Calculated properties

Compound  Symmetry  experiment  Functional  Volume per atom [Å³ per atom]
InCl  Cmcm, No. 63  InCl (P213): volume = 29.56 Å³/atom (diffraction)  DFT-PBEsol  27.6